Computed values

Sn2O3, Bi substituting for Sn (6-fold site) in a sheet, 1 in 12 by r2SCAN meta-GGA -> lattice constant a 3.267 Å, lattice constant b 15.02 Å, height between the outermost atoms 5.060 Å, mean distance from the doped site to its 6 nearest neighbours 2.354 Å, change in area per atom 1.999 %
Zn2In2S5, neutral Zn vacancy (site 2 of 2) in a sheet, 36-atom cell by AM05 (remark: doubtful: the moment doesn't fit the electron count, so bands are partly filled on this k-mesh) -> net spin moment of the cell 1.378 μB, largest spin moment on one atom 0.528 μB
Zr5InPb3 (P63/mcm), Ge substituting for In, 1 in 4 by DFT (PBEsol) -> density of states within about 0.4 eV of the Fermi level 0.653 states/eV per atom
Ru-Pt-Ni-Al compound Ru2Pt2NiAl5 (P4/mmm, tetragonal) by MACE-MPA-0 (machine-learned potential) -> lowest optical phonon at the zone centre (negative if imaginary) 56.60 cm⁻¹
Sb4Se3Te3 (Immm), (001) surface, 10.8 Å film by DFT-LDA (remark: doubtful) -> density of states within about 0.2 eV of the Fermi level 0.428 states/eV per atom
Ba-Zn-Ga compound Ba3Zn3Ga (P-1, triclinic), strontium atom occupying a barium lattice site (Sr_Ba) (7-fold site), 1 out of 12 by DFT (PBEsol) -> density of states within about 0.4 eV of the Fermi level 0.818 states/eV per atom
TbTaO4 (C2/c) by DFT (PBEsol) -> lattice constant a 6.960 Å, lattice constant b 10.94 Å, lattice constant c 5.062 Å, density 9.119 g/cm³, mean distance to the nearest neighbour 1.964 Å, β of the conventional cell 130.3 °; vs observed: b = 11.019 Å (single crystal, 300 K, single-crystal X-ray diffraction, on the paper's own axes)
Ca-Nb-Rh compound CaNbRh2 (P4/mmm, tetragonal), (110) surface plane, film thickness 4.4 Å by rev-vdW-DF2 -> work function 3.71 eV
PtNi2Cu3 (P-6m2), (11-20) surface, 6.4 Å film by r2SCAN meta-GGA -> density of states within about 0.2 eV of the Fermi level 0.718 states/eV per atom, spin polarisation near the Fermi level -48.62 %, largest spin moment on one atom 0.851 μB
Hf-Co-Al compound HfCoAl2 (Cmcm, orthorhombic), (001) surface plane, film thickness 16.5 Å by HSE06 hybrid DFT (remark: doubtful: it includes the strain energy of another functional's geometry) -> surface energy 2.19 J/m²
Hf4AuSiC2 (Amm2, orthorhombic) by r2SCAN+D3(BJ)-ATM -> density of states within about 0.4 eV of the Fermi level 0.423 states/eV per atom
ordered In0.75Al0.25N (Pmn2_1, orthorhombic), neutral indium-on-aluminum antisite defect (In_Al), calculated in a cell of 32 atoms by HSE06 hybrid DFT -> computed widest gap near the Fermi level 1.303 eV, computed gap between filled and empty levels 1.303 eV
Fe-Co compound Fe2Co3 (R-3m, rhombohedral), (0001) surface plane, film thickness 4.0 Å by DFT (PBEsol) -> surface energy 3.00 J/m²
marcasite-type NiSe2 (Pnnm), (100) surface, 9.7 Å film by PBEsol+DMFT -> largest lasting moment of a d shell in the paramagnet 0.335 μB, largest instantaneous moment of a d shell 1.090 μB, mass enhancement of the quasiparticles 1.650
YScCTe (P6_3mc, hexagonal) by DFT (PBEsol) -> density of states within about 0.2 eV of the Fermi level 0.272 states/eV per atom
Sn2Si5CGe6 (P1), neutral Si vacancy (site 5 of 5), 28-atom cell by HSE06 hybrid DFT -> computed gap between filled and empty levels 0.000 eV
W-Ni compound WNi2 (Immm, orthorhombic), neutral missing tungsten atom (v_W), calculated in a cell of 27 atoms by DFT (PBEsol) -> density of states within about 0.4 eV of the Fermi level 0.703 states/eV per atom
InRhF6 (R-3), Ni substituting for Rh, 1 in 4 by DFT (PBEsol) (remark: doubtful) -> substitution energy -0.36 eV
Ti4CP2N (P-3m1, trigonal) by DFT-LDA (remark: doubtful: it includes the strain energy of another functional's geometry) -> formation energy -1.50 eV per atom
Mg-Pd-Zn compound Mg2Pd3Zn (P4/mmm, tetragonal), (110) surface plane, film thickness 6.3 Å by DFT (PBEsol) -> surface energy 1.39 J/m²
CuTeSeCl (P2_1/c, monoclinic), 2D sheet, 2 layers thick by DFT-LDA -> hole mass (harmonic mean over directions) 1.251 m_e
Cr2Pd2AgAu3 (Fmmm) by DFT (PBEsol) -> formation energy 0.03 eV per atom
Ba2CaFeO6 (Fm-3m), neutral Ca-on-Ba antisite, 30-atom cell by DFT (PBEsol) -> density of states within about 0.4 eV of the Fermi level 0.524 states/eV per atom, spin polarisation near the Fermi level -43.00 %, net spin moment of the cell 12 μB, largest spin moment on one atom 2.206 μB
Mn-Sn compound Mn3Sn (Fm-3m, cubic) by r2SCAN meta-GGA (remark: not the ground state) -> lattice constant a 6.383 Å, density 7.240 g/cm³, mean distance to the nearest neighbour 2.764 Å, mean distance from Sn to its 8 nearest neighbours 2.764 Å